ZrTiAg (I4mm) (-2% uniaxial strain along [100]) was studied in EAM (force field) (remark: without LO-TO splitting), where its highest-frequency Γ mode without LO–TO splitting equals 222 cm⁻¹.
Within DFT-PBEsol, lanthanum scandium oxide (LaScO₃) (R3c) is found to have a mean atomic volume of 13 A^3/atom. Experimentally, LaScO3 (Pnma) has a volume of 13.31 Å³/atom (diffraction).